With Boltzmann equation in the hybrid HSE06, we obtain for zinc blende cadmium telluride (temperature: 300) an average lattice thermal conductivity at 300 K (HSE06) of 6.85 W/m-K, a min. principal κ_L (300 K, BTE, HSE06) of 6.85 W/m-K, a κ_L,max/κ_L,min at 300 K (HSE06, BTE) of 1.00 and an average fractional linewidth Γ/ω at T = 300 K from the HSE06 phonon BTE of 2.20 %. Measurements on it find a thermal conductivity of 7.5 W/(m K) (300 K).